Q: What does MS2 give for GaNb4S8 in F-43m?
A: The volume is 19.3 Å³/atom.
When it is measured, the volume is 19.15 Å³/atom (50 K, diffraction).

Q: What does vdW-DF2 give for orthorhombic LuFeO3?
A: The lattice constant a is 5.692 Å, the lattice constant b is 7.780 Å and the lattice constant c is 5.311 Å.
Measurements on it find a = 5.547, b = 7.565, c = 5.213 Å (diffraction, on the paper's own axes).

Task: estimate the SCAN, Reuss's bound, as under hydrostatic pressure result for alpha-BeH2 in Ibam.
Answer: bulk modulus 26 GPa

Task: estimate the r2SCAN+D3 result for Tl2Cd2(SO4)3 in P213 (remark: D3 may have made this false).
Answer: lattice constant a 10.400 Å
In experiments on Tl2Cd2(SO4)3 (P213), a = 10.385 Å (langbeinite).

Task: estimate the rev-vdW-DF2 result for pyrite-type manganese disulphide.
Answer: bulk modulus 146 GPa
In the lab, it shows a bulk modulus of 65.9 GPa (pyrite, powder, 300 K, synchrotron XRD in diamond anvil cell).

Task: estimate the HSEsol result for FeSi-type rhenium monosilicide.
Answer: formation energy -0.41 eV/atom
As measured, ReSi (P213) has a formation enthalpy of -10.2 kcal/mol (cubic).

Q: What does PBE+D3 give for scheelite strontium tungsten oxide in I41/a, no. 88 (remark: of the electrons alone, at long wavelengths)?
A: The refractive index is 1.88 and the birefringence is 0.0119.
As measured, SrWO4 (I41/a) has a refractive index of 1.8618 (at 589 nm, in the basal plane).

Q: What does MS2 give for vacancy-ordered double perovskite cesium hexabromotellurate(IV)?
A: The formation energy is -1.16 eV/atom.

Q: What does revTPSS give for Ba1 In2 La2 S7 in Pbam, no. 55?
A: The lattice constant a is 11.623 Å, the lattice constant b is 12.364 Å and the lattice constant c is 4.088 Å.

Q: What does r2SCAN give for barium chromate(V) in R-3m, no. 166 (remark: in its own antiferromagnetic order)?
A: The net magnetic moment is 0.00 μB/atom.

Q: What does B3LYP give for magnesium monoxide?
A: The TO phonon at Γ is 372 cm⁻¹.
As measured, MgO (Fm-3m) has a zone-centre TO phonon of 413.7 cm⁻¹ (single crystal, two-oscillator Lorentz fit, IR reflectance dispersion analysis).

Task: estimate the HSEsol result for α-trilithium borate.
Answer: formation energy -2.38 eV/atom

Task: estimate the OFR2 result for PbBi2S4 in Pnma.
Answer: formation energy -0.47 eV/atom

Q: What does r2SCAN+D4 give for orthorhombic beryllium silicon nitride?
A: The elastic constant C33 is 552 GPa, the elastic constant C44 is 170 GPa and the elastic constant C66 is 198 GPa.

Q: What does HSE06 give for fluorite-type SrCl2 in Fm-3m?
A: The lattice constant a is 7.007 Å.
Measurements on it find a = 6.98 Å (C1 (fluorite or antifluorite type)).

Task: estimate the BEEF-vdW result for matlockite-type barium chlorofluoride.
Answer: formation energy -3.48 eV/atom

Q: What does HSE06+D3 give for cesium sulphate in Pnma, no. 62?
A: The calculated band gap is 7.24 eV.

Q: What does PBE0 give for Ba1 Nd2 O5 Zn1 in I4/mcm, no. 140 (remark: of the electrons alone, at long wavelengths)?
A: The refractive index is 2.03 and the birefringence is 0.0160.

Q: What does r2SCANh give for otavite (cadmium(II) carbonate) in R-3c, no. 167?
A: The calculated band gap is 4.46 eV.

Task: estimate the LAK result for wolframite InTaO4 in P2/c.
Answer: lattice constant a 4.872 Å, lattice constant b 5.845 Å, lattice constant c 5.206 Å and cell angle β 91.33 degrees
In experiments on it, a = 4.826, b = 5.775, c = 5.155 Å (wolframite, powder XRD, on the paper's own axes).

Task: estimate the evGW0 result for FeSi-type osmium monosilicide in P213, no. 198 (r2SCAN-optimized structure).
Answer: calculated least direct gap 0.89 eV
When OsSi (P213) is measured, the band gap is 0.34 eV (cubic).

Task: estimate the HSE06 result for Ge3 Ni1 Y1 in Cmmm, no. 65.
Answer: volume 17.8 Å³/atom

Task: estimate the r2SCAN result for BiTaO4 in Pnna.
Answer: volume 13.9 Å³/atom
As measured, it has a volume of 13.72 Å³/atom (diffraction).

Task: estimate the vdW-DF2 result for RhGa3 in P42/mnm.
Answer: volume 20.5 Å³/atom
Experimentally, RhGa3 (Cmc21) has a volume of 15.56 Å³/atom (diffraction).

Task: estimate the PBEsol result for LB4 in I41cd, no. 110.
Answer: bulk modulus 37 GPa

Task: estimate the PBE result for Cs2HgSe2 in Pbam.
Answer: volume 43.7 Å³/atom
When it is measured, the volume is 39.83 Å³/atom (100 K, diffraction).

Task: estimate the PBEsol result for Eu2W3O12 in C2/c.
Answer: formation energy -2.48 eV/atom

Task: estimate the BEEF-vdW result for neodymium ditelluride in P4/nmm, no. 129.
Answer: volume 31.7 Å³/atom
Experiment gives it a volume of 29.30 Å³/atom (diffraction).

Q: What does HSE06 give for Ag1 Hf1 in P4/nmm, no. 129?
A: The volume is 19.4 Å³/atom.

Task: estimate the rVV10 result for FeB-type YPt in Pnma.
Answer: volume 22.8 Å³/atom

Task: estimate the B3LYP result for VMoO5 in P4/n (on the r2SCAN+U+rVV10 structure).
Answer: calculated least direct gap 3.32 eV
Measurements on it find a band gap of 1.6 eV (photoacoustic spectroscopy).

Task: estimate the BLYP result for Ba2 Bi1 Fe1 S5 in Pnma, no. 62.
Answer: calculated band gap 0.77 eV
When it is measured, the band gap is 1.28 eV (orthorhombic Pnma, powder, UV-vis-NIR absorption).